* MoBiBr (P6̄m2): PET-OMat-S (machine-learned potential) (remark: doubtful: it includes the strain energy of another functional's geometry) formation energy from the elements 0.26 eV atom⁻¹
* hcp Pd (P63/mmc): PBE lowest zone-center optical phonon frequency (negative if imaginary) 64.39 cm-1
* CoRuCu4 (P4/mmm): PBEsol electronic density of states at the Fermi level N(EF) 1.369 states/eV per atom, spin polarization around the Fermi energy -69.72 %, maximum site-projected spin moment 1.352 μB
* NbTaS₂Se₂ (P3m1), -1.5% equibiaxial strain in (0001): PBE+D3(BJ) near-Fermi-level density of states (DOS, window half-width ≈ 0.2 eV) 0.823 states/eV per atom, strain energy Es 7.254 meV atom⁻¹, mean biaxial stress (tension positive) -3.642 GPa
* Cd2SeTe (R3m), +2.4% biaxial strain in the (0001) plane: PET-OMat-S+D3(BJ) (machine-learned potential) (remark: without LO-TO splitting) highest Γ-point phonon frequency 171 cm-1
* V₂Rh₂Pd (Cmcm): PBE atomic volume 14.1 Å³ per atom
* TiTaAlC (P-3m1), P-3m1 order with 17% unlike pairs: r2SCAN near-Fermi-level density of states (DOS, window half-width ≈ 0.4 eV) 0.327 states/eV per atom, energy per atom referenced to the P3̄m1-ordered phase with 0% unlike pairs -14.20 meV atom⁻¹
* ordered Sn₀.₇₅Si₀.₂₅O₂ (Cmmm), +3% equibiaxial strain in (100): PBE+D3(BJ) (remark: doubtful: the gap is so narrow that the bands may be inverted) hole effective mass (harmonic mean over directions) 1.864 m₀
* Li₂NiCuO₄ (I4̄m2): WC near-Fermi-level density of states (DOS, window half-width ≈ 0.2 eV) 0.330 states/eV per atom
* rocksalt ZrS (Fm3̄m): r2SCAN atomic volume 17.8 Å³ per atom [experimental value: ZrS (P4/nmm): volume = 19.88 Å³/atom (diffraction)]
* ordered Sn₀.₅Ge₀.₅Te₂ (P3̄m1): LDA (remark: without LO-TO splitting) highest Γ-point phonon frequency 156 cm-1
* BaSnZr₂O₆ (Pmm2): PBEsol atomic volume 14.5 Å³ per atom
* NiO (P4₂/mmc), uniaxial strain ε = -1% along [100]: HSE06 computed lowest direct bandgap 2.269 eV [experimental value: unstrained NiO (R-3m): band gap = 4.0 eV (powder, O K-edge x-ray emission and absorption)]
* Sr₂FeBiO₆ (Fm3̄m): r2SCAN (remark: not the ground state) total magnetic moment per atom 0.31 μB/atom
* PbZnO₂ (P4mm), under uniaxial strain of +2.4% in the [110] direction, other dimensions fixed: LDA (remark: doubtful) electron effective mass 0.75 m₀
* HfZr2TaSe8 (R3m), at 4 GPa: PBEsol atomic volume 19.7 Å³ per atom
* Al₆Sb₅As (Pm): PBE electron effective mass 0.15 m₀
* ZrAg (Pm3̄m): EAM (force field) atomic volume 20.2 Å³ per atom [experimental value: ZrAg (P4/nmm): volume = 19.85 Å³/atom (diffraction)]
* InGa₅P₆ (Cm), +1.5% equibiaxial strain in (001): PET-OMat-S+D3(BJ) (machine-learned potential) atomic volume 21.4 Å³ per atom
* Ni (Fm3̄m): LDA bulk modulus B 265 GPa [experimental value: bulk modulus = 188 GPa (fcc, 0 K)]
* LiCuO (C2/c), at a pressure of 2.5 GPa: MACE-MPA-0 (machine-learned potential) atomic volume 11.6 Å³ per atom [experimental value: LiCuO (I4/mmm) at ambient pressure: volume = 11.50 Å³/atom (diffraction)]
* CdIn₂GeO₆ (P6̄m2): SevenNet-l3i5 (machine-learned potential) (remark: without LO-TO splitting) highest Γ-point phonon frequency 713 cm-1
* ordered In₀.₅Ga₀.₅N (P3m1), at a pressure of 9 GPa: PET-OMAD-S (machine-learned potential) lowest zone-center optical phonon frequency (negative if imaginary) 91.06 cm-1
* β-H₂NiO₂, at a pressure of 0.5 GPa: rev-vdW-DF2 (remark: without LO-TO splitting) highest Γ-point phonon frequency 3594 cm-1 [experimental value: H2NiO2 (P-3m1) at ambient pressure: highest zone-centre phonon = 3639 cm⁻¹ (powder, 295 K, infrared absorption)]
* ordered Ga₀.₂₅Al₀.₇₅N (P4̄3m), +0.8% equibiaxial strain in (001): PBEsol atomic volume 10.8 Å³ per atom
* Ti3AlC (Pm-3m): MACE-MPA-0 (machine-learned potential) (remark: without LO-TO splitting) highest Γ-point phonon frequency 558 cm-1
* Mn₆ZnGeC₂ (P4/mmm): PBE near-Fermi-level density of states (DOS, window half-width ≈ 0.2 eV) 0.747 states/eV per atom, spin polarization around the Fermi energy -41.96 %, maximum site-projected spin moment 2.063 μB
* Ti₂W₃ (C2/m): PBE (remark: without LO-TO splitting) highest Γ-point phonon frequency 238 cm-1
* Sc₂GaAlN₄ (P3m1), -2% equibiaxial strain in (0001): PBEsol atomic volume 12.2 Å³ per atom
* ordered Ga₀.₂Al₀.₈As (R3m): PBEsol unit-cell edge length a 4.015 Å, lattice parameter c 49.16 Å, density 4.008 g cm⁻³, mean NN distance 2.458 Å, distance from arsenic to the closest atom in its first coordination shell 2.454 Å, distance from arsenic to the furthest atom in its first coordination sphere 2.462 Å
* TiTa₂WCo₈ (P3m1): MACE-MPA-0 (machine-learned potential) Voigt–Reuss–Hill shear modulus 73.41 GPa, isotropic Young's modulus in the Voigt–Reuss–Hill (VRH) scheme 197.4 GPa, C11 328.4 GPa, C12 161.1 GPa, C13 154.4 GPa, C33 312.7 GPa
* Sb₂GaP₃ (Imm2): PBEsol lowest zone-center optical phonon frequency (negative if imaginary) 66.49 cm-1